Simulation summary

Crystal  Symmetry  System  Method  Remark  Result  experimental value
TaTi$_{2}$Si$_{3}$C$_{6}$  P3m1  -  r2SCAN  doubtful: the average over energy may be far from the value at the Fermi level itself, and can even change the other way  D(E) averaged from about 0.4 eV below to about 0.4 eV above E$_{F}$ 0.167 states/eV per atom  -
K3NaPb8  P3m1  -  PBEsol  -  D(E) averaged from about 0.4 eV below to about 0.4 eV above E$_{F}$ 0.427 states/eV per atom  -
LiHg$_{5}$O$_{3}$F$_{5}$  R3m  constrained to the LiCd$_{5}$O$_{3}$F$_{5}$ lattice  PBEsol  doubtful  D(E) averaged from about 0.4 eV below to about 0.4 eV above E$_{F}$ 0.121 states/eV per atom  -
Ta3VO8  P2/m  -  PBE  -  D(E) averaged from about 0.4 eV below to about 0.4 eV above E$_{F}$ 0.432 states/eV per atom; spin polarization P close to the Fermi level 34.31 %; max. atomic spin moment m$_{s}$ 2.022 Bohr magnetons  -
Ti$_{2}$AlS$_{4}$  Fd-3m  at 9 gigapascals  rSCAN  -  D(E) averaged from about 0.4 eV below to about 0.4 eV above E$_{F}$ 0.615 states/eV per atom  -
Pd$_{2}$Se$_{3}$S  P2$_{1}$  (001)-plane biaxial strain: +1.5%  optB88-vdW  -  D(E) averaged from about 0.4 eV below to about 0.4 eV above E$_{F}$ 0.360 states/eV per atom  -
Ge2InSbTe5  P-3m1  +2.4% biaxial strain in the (0001) plane  LDA  -  D(E) averaged from about 0.4 eV below to about 0.4 eV above E$_{F}$ 0.262 states/eV per atom  -
TaW$_{2}$SnSe$_{8}$  Pmm2  -  PBE+D3(BJ)  -  D(E) averaged from about 0.4 eV below to about 0.4 eV above E$_{F}$ 0.434 states/eV per atom  -
Ta$_{3}$W$_{2}$Cr$_{3}$N$_{4}$  P4mm  (001)-plane biaxial strain: +2.4%  PBE  -  D(E) averaged from about 0.4 eV below to about 0.4 eV above E$_{F}$ 0.430 states/eV per atom; total energy per atom referenced to zero strain 26.84 meV per atom; average in-plane stress (σ$_{xx}$ + σ$_{yy}$)/2 (tensile > 0) 15.12 GPa  -
LaPt$_{2}$B  P6$_{2}$22  -  PW91  -  D(E) averaged from about 0.4 eV below to about 0.4 eV above E$_{F}$ 0.330 states/eV per atom  -
Hf3MoS8  P-3m1  -  r2SCAN+rVV10  -  D(E) averaged from about 0.4 eV below to about 0.4 eV above E$_{F}$ 0.201 states/eV per atom  -
Fe$_{7}$CoMnNi$_{5}$  P4mm  -  PBEsol  doubtful  D(E) averaged from about 0.4 eV below to about 0.4 eV above E$_{F}$ 1.021 states/eV per atom; spin polarization P close to the Fermi level -12.35 %; max. atomic spin moment m$_{s}$ 2.500 Bohr magnetons  -
W$_{8}$CoPtSi$_{2}$  P422  -  LDA  -  D(E) averaged from about 0.4 eV below to about 0.4 eV above E$_{F}$ 0.532 states/eV per atom  -
SnSeTe  Pm  on the lattice of MoSeTe  PBE+D3(BJ)  -  D(E) averaged from about 0.4 eV below to about 0.4 eV above E$_{F}$ 0.481 states/eV per atom  -
NaNb4O5F  P4/mmm  -2% biaxial strain in the (001) plane  r2SCAN  -  D(E) averaged from about 0.4 eV below to about 0.4 eV above E$_{F}$ 0.205 states/eV per atom; total energy per atom referenced to zero strain 18.10 meV per atom; average in-plane stress (σ$_{xx}$ + σ$_{yy}$)/2 (tensile > 0) -11.39 GPa  -
nickelous oxide  P4/nmm  -  rVV10  -  D(E) averaged from about 0.4 eV below to about 0.4 eV above E$_{F}$ 0.856 states/eV per atom; spin polarization P close to the Fermi level -12.70 %; Hill-averaged shear modulus G$_{H}$ 29.44 GPa; aggregate Young's modulus Y (VRH) 79.39 GPa; C$_{11}$ 352.8 GPa; C$_{12}$ 87.89 GPa  NiO (Fm-3m): shear modulus = 84 GPa (298 K, fully dense), Young's modulus = 231.9 GPa (single crystal, 298 K)
orthorhombic MnNiGe  Pnma  +1.2% uniaxial strain along [010]  PBE  -  D(E) averaged from about 0.4 eV below to about 0.4 eV above E$_{F}$ 0.511 states/eV per atom; spin polarization P close to the Fermi level -31.71 %; max. atomic spin moment m$_{s}$ 2.996 Bohr magnetons; total energy per atom referenced to zero strain 0.464 meV per atom  -
W3MoSe2Te6  Pm  -1.5% biaxial strain in the (001) plane  LDA  -  D(E) averaged from about 0.4 eV below to about 0.4 eV above E$_{F}$ 0.279 states/eV per atom  -
Hf$_{2}$TiTaO$_{8}$  P2/m  -  PBE  -  D(E) averaged from about 0.4 eV below to about 0.4 eV above E$_{F}$ 0.289 states/eV per atom; spin polarization P close to the Fermi level 50.85 %; max. atomic spin moment m$_{s}$ 0.482 Bohr magnetons  -
WMo$_{2}$N$_{3}$  Cmc2$_{1}$  at 10 gigapascals  WC  -  D(E) averaged from about 0.4 eV below to about 0.4 eV above E$_{F}$ 0.453 states/eV per atom  -
trimolybdenum phosphide  I-42m  -1.6% uniaxial deformation along [100]  PBE  -  D(E) averaged from about 0.4 eV below to about 0.4 eV above E$_{F}$ 0.676 states/eV per atom  -
WMoSi2C4  P3m1  P3m1 order with 30% unlike pairs  PBEsol  -  D(E) averaged from about 0.4 eV below to about 0.4 eV above E$_{F}$ 0.394 states/eV per atom; energy relative to the P3m1 ordering with 20% unlike pairs 61.70 meV per atom  -
ZrNbN2  P3m1  +6.75% shear strain between [11-20] and [1-100]  LDA  -  D(E) averaged from about 0.4 eV below to about 0.4 eV above E$_{F}$ 0.410 states/eV per atom  -
Lu$_{2}$Zn$_{17}$  R-3m  -  PBE  -  D(E) averaged from about 0.4 eV below to about 0.4 eV above E$_{F}$ 0.243 states/eV per atom  -
CrHf$_{4}$NbN$_{6}$  P-3m1  -1.2% uniaxial deformation along [0001]  PBEsol  -  D(E) averaged from about 0.4 eV below to about 0.4 eV above E$_{F}$ 0.314 states/eV per atom; spin polarization P close to the Fermi level -11.57 %; max. atomic spin moment m$_{s}$ 1.767 Bohr magnetons; longitudinal stress in uniaxial tension (+) or compression (−) -4.006 GPa  -
In6N5P  P3m1  -  PBE  doubtful  D(E) averaged from about 0.4 eV below to about 0.4 eV above E$_{F}$ 0.062 states/eV per atom  -
YSc$_{6}$N$_{7}$  R-3m  -  LDA  -  D(E) averaged from about 0.4 eV below to about 0.4 eV above E$_{F}$ 0.045 states/eV per atom  -
Co3Ni2Si10  Immm  +3% biaxial strain in the (001) plane  LAK  -  D(E) averaged from about 0.4 eV below to about 0.4 eV above E$_{F}$ 0.207 states/eV per atom  -
AuAg$_{2}$Cu$_{2}$In$_{7}$  P2  (001)-plane biaxial strain: -2%  LDA  -  D(E) averaged from about 0.4 eV below to about 0.4 eV above E$_{F}$ 0.351 states/eV per atom  -
TiMoN  Fdd2  -  optB86b-vdW  -  D(E) averaged from about 0.4 eV below to about 0.4 eV above E$_{F}$ 0.726 states/eV per atom  -
Ta4MnS8  P63/mmc  -  PBEsol  not the ground state  D(E) averaged from about 0.4 eV below to about 0.4 eV above E$_{F}$ 0.383 states/eV per atom; spin polarization P close to the Fermi level 25.30 %; max. atomic spin moment m$_{s}$ 3.200 Bohr magnetons  Mn0.25TaS2 (alloy): ordered moment = 4.2 μB (for Mn, 4.2 K)
CoZnO2  Cm  -1.5% biaxial strain in the (001) plane  PBEsol  -  D(E) averaged from about 0.4 eV below to about 0.4 eV above E$_{F}$ 0.366 states/eV per atom; max. atomic spin moment m$_{s}$ 2.244 Bohr magnetons; total energy per atom referenced to zero strain 3.694 meV per atom; average in-plane stress (σ$_{xx}$ + σ$_{yy}$)/2 (tensile > 0) -3.271 GPa  -